DFT results

AlNOZn [#26], start: r²SCAN by G0W0 from r2SCAN → lowest direct QP gap from one-shot GW starting from r2SCAN 4.53 eV, direct QP gap minus fundamental QP gap (G_0W_0 from r2SCAN) 0.44 eV
AgAlTe2 [I-42d], start: r²SCAN by G0W0 from r2SCAN → lowest direct QP gap from one-shot GW starting from r2SCAN 2.51 eV, direct QP gap minus fundamental QP gap (G_0W_0 from r2SCAN) 0.00 eV; vs measured: band gap = 2.3 eV
Cd3BeS4 [I-42m], start: r²SCAN by G0W0 from r2SCAN → lowest direct QP gap from one-shot GW starting from r2SCAN 3.09 eV, direct QP gap minus fundamental QP gap (G_0W_0 from r2SCAN) 0.00 eV
SrTiN2 [P4/nmm], start: r²SCAN by G0W0 from r2SCAN → lowest direct QP gap from one-shot GW starting from r2SCAN 2.09 eV, direct QP gap minus fundamental QP gap (G_0W_0 from r2SCAN) 0.02 eV; vs measured: band gap = 1.63 eV (polycrystal, optical absorption edge)